Calculated properties

crystal	space group	system	theory	remark	result	measured
Sc<sub>2</sub>InAlN<sub>4</sub>	No. 47	-	MACE-MPA-0 (machine-learned potential)	doubtful: the cell and its end members may not have kept one structure	E<sub>mix</sub> (ref. Sc<sub>3</sub>AlN<sub>4</sub> and In<sub>3</sub>AlN<sub>4</sub>, both Pmmm) 5.107 meV atom⁻¹	-
CsRb<sub>3</sub>Au<sub>4</sub>	No. 229	-	DFT-LDA	-	G<sub>VRH</sub> 9.30 GPa; Young's modulus E in the Hill approximation 24.48 GPa; maximum zone-centre phonon frequency ω<sub>max</sub> of the modelled cell 92.85 cm⁻¹; E<sub>mix</sub> (ref. CsAu and RbAu, both Pm-3m) 5.537 meV atom⁻¹; VRH Poisson's ratio 0.317; polycrystalline longitudinal sound velocity 2.091 km/s	-
RbYS<sub>2</sub>	No. 166	neutral point defect V<sub>Rb</sub>, supercell size: 28 atoms	WC	-	theoretical largest eigenvalue gap in the neighborhood of the Fermi level 2.409 eV; theoretical ε(lowest unoccupied) − ε(highest occupied) 0.000 eV	RbYS2 (R-3m): optical gap 4.04 eV (at room temperature, from photoluminescence excitation spectra, on an Eu-doped single crystal)
PtNiGeSi(010) surface	No. 26	12.0 Å slab	revPBE	-	N(E) within ~0.2 eV of E<sub>F</sub> 0.487 states/eV per atom	-
rock-salt TaC	Fm-3m	-	DFT-LDA	-	heat of formation -0.74 eV atom⁻¹	formation enthalpy -34.1 kcal/mol (298.15 K)
Cu<sub>3</sub>Sn	No. 194	neutral point defect V<sub>Cu</sub>, tin-rich, 24 atoms/cell	GGA-PBE	doubtful: it includes the strain energy of another functional's geometry	defect formation enthalpy ΔH<sub>f</sub> 0.26 eV	-
Cd3SSeTe	P3m1, #156	P substituting for Te (P_Te) (site 1 of 2), x_P = 16.7%	GGA-PBEsol	-	cell length a 4.292 angstrom; c-axis lattice parameter 21.32 angstrom; average bond length at the dopant site (4 nearest neighbors) 2.476 angstrom; change in cell volume per atom -2.123 %	-
MgSnPbBr<sub>6</sub>	No. 149	-	r2SCAN meta-GGA	-	heat of formation -1.25 eV atom⁻¹	-
AlB2-type CrB<sub>2</sub>	No. 191	-	r2SCAN meta-GGA	-	N(E) within ~0.4 eV of E<sub>F</sub> 0.474 states/eV per atom; maximum local spin moment 2.073 μB	ordered moment 0.5 μB (for Cr, in a cycloidal order, by neutron scattering, on a very thin sample)
Ti2HgSn	Pmmm	(110) surface, 9.7 Å film	GGA-PBEsol	-	E<sub>vac</sub> − E<sub>F</sub> 4.31 eV	-
HfTiN<sub>2</sub>(010) surface	No. 12	4.6 Å slab	r2SCAN meta-GGA	-	E<sub>vac</sub> − E<sub>F</sub> 3.34 eV	-
LiPN2	I-42d	(110) surface, 8.1 Å film	PBE+D3(BJ)	-	conduction band minimum below the vacuum level 3.20 eV	-